Simulation summary

[r2SCAN] Al₃Ca₂Pd [R-3m, #166]: mean atomic volume = 20.1 Å³/atom
[r2SCAN+D4] O₇P₂Sr₂ [C2/m, #12], +2.25% shear, axes [001] and [010]: static k value = 8.2 [observed: unstrained O7P2Sr2 (α, Pnma): static permittivity = 7.1 (ceramic, microwave frequency)]
[rev-vdW-DF2] In₅N₄P [R3m, #160], uniaxially strained by -2.25% along [0001]: calculated energy band gap = 0.00 eV
[vdW-DF-cx] As₂BaCrNi [I-4m2, #119], at 8 gigapascals: density of states within about 0.2 eV of the Fermi energy = 0.503 states/eV per atom, spin polarization near the Fermi level = 43.92 %, maximum atom-resolved spin moment = 2.118 Bohr magnetons
[AM05] Ca₅Ga [P4/mmm, #123]: density of states within about 0.2 eV of the Fermi energy = 1.001 states/eV per atom
[HSE06+D3(BJ)] MoS₂Se₆W₃ [P3m1, #156], under biaxial strain of -0.75% in the (0001) plane: calculated Eg (direct) = 1.397 eV, strain energy = 1.878 meV atom⁻¹, mean in-plane stress σ∥ (positive = tensile) = -2.230 GPa
[mBJ] Ge₃Si₅ [R3m, #160], ε = +1.6% along [0001], all other strain components zero: calculated energy band gap = 0.98 eV
[MS-PBEl] BiIS [C2/m, #12]: calculated Eg (direct) = 1.802 eV [observed: BiIS (Pnma): smallest direct gap = 1.63 eV (room-temperature photoluminescence peak)]
[PBEsol] GeMgO₆Sc₂ [R3, #146]: mean atomic volume = 10.6 Å³/atom
[r2SCAN] CdHg₂SeTe₂ [I-4m2, #119]: a = 4.579 Å, c-axis lattice parameter = 19.12 Å, ρ = 7.024 g/cm^3, avg. NN distance rNN = 2.771 Å
[HSE06] InPtRhSc [F-43m, #216]: density of states within about 0.2 eV of the Fermi energy = 0.600 states/eV per atom, avg. Fermi velocity vF = 5.843 10⁵ m/s
[HSE06+BSE] NOP [I2₁2₁2₁, #24], uniaxially strained by -0.8% along [100]: electron–hole binding energy of the lowest direct excitonic state = 0.981 eV, energy of the first bright exciton = 6.221 eV, refractive index at 589 nm including excitonic effects = 1.862
[MACE-MPA-0 (machine-learned potential)] Al₄As₃In₂N₃ [P3m1, #156]: E_form = -0.40 eV/atom
[Hartree-Fock+SOC] HfS₄Sr₂ [Pbam, #55], uniaxially strained by +0.5% along [010]: calculated Eg (direct) = 8.751 eV
[PBEsol] As₂GaIn₂N [I-4m2, #119]: wavenumber of the lowest-lying optical phonon at the Brillouin zone centre (negative if imaginary) = 51.58 cm-1
[r2SCAN+D3(BJ)] GaSnSe3 [P-31m], +0.75% biaxial strain in the (0001) plane: wavenumber of the lowest-lying optical phonon at the Brillouin zone centre (negative if imaginary) = 39.39 cm-1
[HSEsol] V2CrFe [C2]: density of states within about 0.4 eV of the Fermi energy = 0.465 states/eV per atom, highest Gamma-point phonon wavenumber of the calculated cell = 359.7 cm-1
[LDA] AlCd₂NO₂ [Cmc2₁, #36]: mean atomic volume = 13.5 Å³/atom
[MACE-MPA-0 (machine-learned potential)] Ga₂P₃ScZr₆ [C2/m, #12]: incompressibility = 104 GPa
[optB88-vdW] CSiTa₂ [Pmn2₁, #31]: calculated energy band gap = 0.00 eV
[PBEsol] Au₂CuTe₄V [P-42m, #111] (remark: doubtful): static k value = 15.0
[r2SCAN] Sb3GaN2As2 [Cmm2]: wavenumber of the lowest-lying optical phonon at the Brillouin zone centre (negative if imaginary) = -147.2 cm-1
[LDA] K₂Na₂OSe [P4mm, #99], under biaxial strain of -1.6% in the (100) plane: calculated energy band gap = 1.85 eV
[rVV10] GaSSb₃Te₅ [R3m, #160], at 2 gigapascals (remark: without LO-TO splitting): ω_max(Γ) = 205 cm-1
[PET-OMat-S (machine-learned potential)] Rh₃Sn₂Sr [P6mm, #183]: mean atomic volume = 21.0 Å³/atom
[SevenNet-0 (machine-learned potential)] RbKTe [P4/nmm]: incompressibility = 12 GPa
[PET-OMat-S (machine-learned potential)] CaScZn₄ [Pmmm, #47]: mean atomic volume = 19.2 Å³/atom
[vdW-DF-C09] Pt₃RhZn₄ [P4/mmm, #123]: density of states within about 0.2 eV of the Fermi energy = 0.217 states/eV per atom
[rVV10] S₄Se₆Sn₄Zr [P3m1, #156]: mean atomic volume = 25.5 Å³/atom
[r2SCAN] AgInLa₆Zn₄ [I4/mmm, #139], uniaxially strained by -2.4% along [001]: mean transverse strain ε_trans = 0.946 %
[PBEsol] Ca₄GeSe₅ [I4, #79]: wavenumber of the lowest-lying optical phonon at the Brillouin zone centre (negative if imaginary) = 76.54 cm-1, mean electronic dielectric constant ε∞ = 7.562, orientation-averaged phonon thermal conductivity at 300 K = 3.688 W m-1 K-1, lattice thermal conductivity perpendicular to the c axis at 300 K = 3.548 W m-1 K-1, c-axis lattice thermal conductivity at 300 K = 3.970 W m-1 K-1, average κL at 300 K (isotopically pure) = 3.759 W m-1 K-1
[PET-OMAD-S (machine-learned potential)] CdZn3SeTe3 [R3m]: E_form = -0.45 eV/atom